Simulation summary

compound & space group & case & functional & remark & highest zone-center phonon [cm⁻¹] & experimental value \\
\hline
In2PAs & P-3m1, #164 & - & PET-OMat-S (machine-learned potential) & without LO-TO splitting & 213 & - \\
MoAu3 & R-3m & - & HSE06 & without LO-TO splitting & 192 & - \\
Ti6PdSe2 & P-62m, #189 & - & PBEsol & without LO-TO splitting & 311 & - \\
Co2PtNi3 & R-3m & - & EAM (force field) & without LO-TO splitting & 307 & - \\
BaLaS2Cl & P4/nmm & - & PET-MAD-S 1.6 (machine-learned potential) & without LO-TO splitting & 361 & - \\
Rb2Ag2HfO4 & C222, #21 & - & PBEsol & without LO-TO splitting & 652 & - \\
In4C2SSe & I-4, #82 & - & PBEsol & without LO-TO splitting & 620 & - \\
Mg2Si & Fm-3m, #225 & +0.8% [111] uniaxial strain & PET-MAD-S 1.6 (machine-learned potential) & without LO-TO splitting & 284 & unstrained Mg2Si (Fm-3m): highest zone-centre phonon = 266.9 cm⁻¹ (300 K, infrared-active TO mode) \\